Calculated properties

crystal, space group, experimental value, theory, remark, result
CAsF5N2OS2, #14, volume 14.87 Å³/atom (diffraction), HSE06+D3, -, cell volume per atom 14.8 Å3/atom
Mn5Al2, #166, -, GGA-PBEsol, doubtful, electronic density of states near the Fermi level (within about 0.2 eV) 0.949 states/eV per atom; spin polarization near the Fermi level 38.82 %; highest spin moment of any atom 2.222 μ_B